Computed values

Q: What does r²SCAN give for trigonal Mn3Cd3Se4Te2 (#156) (in the unit cell of Mg3Mn3Se4Te2)?
A: The maximum atom-resolved spin moment is 4.503 μ_B.

Task: estimate the PBEsol result for Rb2NbF4 (I4/mmm).
Answer: atomic volume 18.1 A^3/atom

Q: What does LDA give for L21 Ru2TiGe?
A: The N(E) within ~0.2 eV of E_F is 0.050 states/eV per atom.

Task: estimate the r2SCAN+D4 result for AuAlS2 (Pccm).
Answer: m_h* (harmonic average over directions) 0.315 mₑ and total energy with respect to the R-3m structure 58.64 meV atom⁻¹

Task: estimate the SCAN+rVV10 result for Sc2ZrGaN (P4/mmm).
Answer: atomic volume 16.8 A^3/atom

Q: What does optB86b-vdW give for tetragonal CuRu2Co (#123)?
A: The magnetic moment per atom is 0.16 Bohr magnetons per atom.

Q: What does r²SCAN give for rhombohedral PtCoH6 (#148)?
A: The crystallographic density D_x is 7.578 g/cm³, the mean nearest-neighbor separation is 1.648 Å, the a-axis length is 4.247 Å, the c lattice constant is 10.94 Å and the average distance from the Co site to its 6 nearest neighbors is 1.646 Å.

Q: What does HISS give for monoclinic SnAu (#11)?
A: The N(E) within ~0.2 eV of E_F is 0.328 states/eV per atom and the mean Fermi speed is 11.96 10⁵ m/s.

Q: What does r²SCAN give for monoclinic AgCuGeS2Te (#8) (+3% (010) biaxial strain) (remark: without LO-TO splitting)?
A: The top zone-centre optical mode is 356 cm^-1.

Task: estimate the LDA result for PdIn2 (Fm-3m).
Answer: bulk modulus K 103 GPa

Q: What does MACE-MPA-0 (machine-learned potential) give for rhombohedral Sc3Gd3TeO12 (#146)?
A: The polycrystalline shear wave velocity is 3.205 km/s and the Debye temperature from elastic wave velocities is 451.8 K.

Q: What does HSE06 give for monoclinic Ti2Na2O5 (#12)?
A: The calculated bandgap energy is 4.87 eV.

Q: What does PET-OMat-S (machine-learned potential) give for trigonal La3Sb2Se (#164)?
A: The G_H is 28.73 GPa, the VRH Young's modulus is 73.53 GPa, the second-order elastic constant C11 is 92.99 GPa, the second-order elastic constant C12 is 31.12 GPa, the second-order elastic constant C13 is 43.96 GPa and the second-order elastic constant C33 is 76.46 GPa.

Task: estimate the r²SCAN result for tetragonal Re2NbZr (#123) (+1.12% [100]/[001] shear strain).
Answer: mean nearest-neighbor separation 2.776 Å, shortest Zr–X distance (X in the first shell) 2.838 Å and longest Zr–X distance (X = first-shell neighbor) 2.860 Å

Task: estimate the HSE06 result for CaNiN (P42/mmc).
Answer: ΔE_f -0.58 eV per atom

In experiments on Cu2Sb (P4/nmm), the volume is 16.28 Å³/atom (diffraction).
Task: estimate the LDA result for cubic Cu2Sb (#225).
Answer: atomic volume 17.1 A^3/atom